SrCaFeNbO6 (F-43m) / PET-OMat-S (machine-learned potential) / volume per atom: 12.3 A^3/atom
Li2MnO2 (P-3m1) / PBEsol / volume per atom: 9.1 A^3/atom; vs expt.: volume = 9.38 Å³/atom (diffraction)
MgAgPO4 (Cmcm) / MACE-MPA-0+D3(BJ) (machine-learned potential) / volume per atom: 11.3 A^3/atom
tin dioxide (P6222) / PBEsol / volume per atom: 22.2 A^3/atom; vs expt.: SnO2 (P42/mnm): volume = 11.91 Å³/atom (diffraction)
Zr3Mo3Bi2 (R32), (0001) in-plane biaxial strain of -3% / PET-MAD-S 1.6 (machine-learned potential) / volume per atom: 18.9 A^3/atom
cubic perovskite cesium calcium fluoride (Pm-3m) / LDA / volume per atom: 17.4 A^3/atom
HfTiS4 (P-3m1), (0001) in-plane biaxial strain of +2% / optB88-vdW / volume per atom: 21.5 A^3/atom
WSn2S3Se3 (P3m1) / rev-vdW-DF2 / volume per atom: 22.9 A^3/atom